Calculated properties

Task: estimate the r2SCAN result for zinc blende silver fluoride.
Answer: volume 19.1 Å3/atom
Experimentally, AgF (Fm-3m) has a volume of 14.89 Å³/atom (diffraction).

Task: estimate the r2SCAN result for monoclinic Cu2TaRb5P4 [Pc, no. 7].
Answer: volume 31.9 Å3/atom

Q: What does r2SCAN give for rhombohedral Lu3BO12C3 [R32, no. 155]?
A: The volume is 13.1 Å3/atom.

Q: What does r2SCAN+D4 give for tetragonal PCl9Se [P4/nmm, no. 129]?
A: The volume is 26.6 Å3/atom.

Task: estimate the r2SCAN result for tetragonal Pt4PaLu [I4mm, no. 107].
Answer: volume 19.1 Å3/atom

Q: What does r2SCAN+rVV10 give for cubic perovskite cesium germanium iodide?
A: The volume is 40.6 Å3/atom.
In the lab, CsGeI3 (R3m) shows a volume of 42.79 Å³/atom (293 K, diffraction).

Task: estimate the r2SCAN result for tetragonal SnCs2Te5 [I4/mcm, no. 140].
Answer: volume 41.4 Å3/atom

Q: What does r2SCAN give for monoclinic Ga3NiEr2 [Cm, no. 8]?
A: The volume is 18.4 Å3/atom.

Task: estimate the PBE result for NaCu2Si [R-3m].
Answer: volume 19.0 Å3/atom

Task: estimate the r2SCAN+rVV10 result for monoclinic BiAg2Tl3Te4 [C2/m, no. 12].
Answer: volume 31.1 Å3/atom

Q: What does r2SCAN+rVV10 give for orthorhombic KRbS [Pnma, no. 62]?
A: The volume is 31.6 Å3/atom.

Task: estimate the r2SCAN result for trigonal Mo2YCsO8 [P-3m1, no. 164].
Answer: volume 21.3 Å3/atom

Task: estimate the r2SCAN+rVV10 result for rhombohedral Sn2BaP2 [R-3m, no. 166].
Answer: volume 27.4 Å3/atom

Task: estimate the r2SCAN result for monoclinic WPb2O5 [Cc, no. 9].
Answer: volume 15.2 Å3/atom

Q: What does r2SCAN give for tetragonal Be2Sr3P2F4 [I4/mmm, no. 139]?
A: The volume is 16.3 Å3/atom.

Task: estimate the HSE06 result for orthorhombic PbBiO2I (lead bismuth oxyiodide) [Cmcm, no. 63].
Answer: volume 22.8 Å3/atom

Task: estimate the r2SCAN result for gamma-titanium aluminide [P4/mmm, no. 123].
Answer: volume 16.1 Å3/atom

Q: What does r2SCAN give for tetragonal TiSi5N8 [I-4, no. 82]?
A: The volume is 10.1 Å3/atom.

Task: estimate the r2SCAN result for rhombohedral MgCaS2 [R-3m, no. 166] (no spin).
Answer: volume 20.2 Å3/atom

Q: What does r2SCAN+rVV10 give for rhombohedral Al2MgTe3Se [R3m, no. 160]?
A: The volume is 29.3 Å3/atom.

Q: What does r2SCAN give for monoclinic NbSr2TlO6 [P21/c, no. 14]?
A: The volume is 14.0 Å3/atom.

Q: What does r2SCAN+rVV10 give for tetragonal GaRbTe2 [I4/mcm, no. 140]?
A: The volume is 33.5 Å3/atom.

Q: What does r2SCAN give for hexagonal Zr2ScC [P63/mmc, no. 194]?
A: The volume is 19.3 Å3/atom.

Task: estimate the r2SCAN result for tetragonal Sc2LiO3 [I41/amd, no. 141].
Answer: volume 10.2 Å3/atom